Calculated properties

Crystal & Symmetry & System & experiment & Theory & Remark & Result \\
\hline
orthorhombic CsBiSeTe & Pmm2 & - & - & PBE & - & average volume per atom 51.7 A^3/atom \\
tetragonal TiMoRu2 & P4/mmm & - & - & MACE-MPA-0 (machine-learned potential) & - & c44 107.8 GPa \\
rhombohedral VAl3O6 & R3 & -1% (0001) biaxial strain & - & PBE & - & highest spin magnetic moment among all atomic sites 1.485 μB; E_strain 2.825 meV atom⁻¹; mean in-plane stress (negative in compression) -4.916 GPa \\
W3S5Se & - & free-standing 2D crystal & - & PBE & doubtful & electron affinity χ 3.44 eV \\
rhombohedral Y2Sc5N7 & R-3m & - & - & LDA & - & average volume per atom 11.8 A^3/atom \\
cubic SrPbTa2O6 & Fm-3m & - & - & PBEsol & - & density of states within about 0.4 eV of the Fermi energy 0.323 states/eV per atom \\
hexagonal ReSeO6 & P6/mmm & - & - & SevenNet-l3i5 (machine-learned potential) & - & average volume per atom 14.2 A^3/atom \\
orthorhombic V3B4 & Immm & +2% (010) biaxial strain & - & PW91 & - & density of states within about 0.2 eV of the Fermi energy 0.421 states/eV per atom \\
2H delafossite CuGaO2 & - & +3% (0001) biaxial strain & unstrained CuGaO2 (R-3m): volume 11.32 Å³/atom (diffraction) & PBE & - & average volume per atom 12.0 A^3/atom \\
TiIrO4 & Cmmm & +0.5% uniaxial strain along [001] & - & PBEsol & - & density of states within about 0.2 eV of the Fermi energy 0.372 states/eV per atom; E_strain 0.339 meV atom⁻¹ \\
tetragonal MoGeSi & I4mm & +1.6% (001) biaxial strain & - & LDA & - & E_strain 9.619 meV atom⁻¹; mean in-plane stress (negative in compression) 6.990 GPa \\
tetragonal BaTiO3 & P4mm & +2.4% (100) biaxial strain & - & PBE+U & doubtful & E_strain 11.24 meV atom⁻¹; mean in-plane stress (negative in compression) 5.064 GPa \\
Zr2N2O & Pm & - & - & PBEsol & - & average volume per atom 11.1 A^3/atom \\
trigonal NbWS3Te & P3m1 & - & - & PBE+D3(BJ) & - & density ρ 7.114 g/cm^3; mean nearest-neighbour distance 2.491 Å; lattice parameter along the a axis 3.315 Å; cell parameter along the c axis 12.28 Å; ⟨d_NN⟩ (W site, 3-fold coordination) 2.409 Å \\
MoSeTe & - & free-standing 2D crystal & - & HSE06 & - & calculated E_g^dir 1.965 eV \\
rhombohedral GaIn3As4 & R3m & - & GaIn3As4 (alloy, F-43m): band gap 0.57 eV (13 K, photoluminescence) & PBE & - & calculated band gap 0.00 eV \\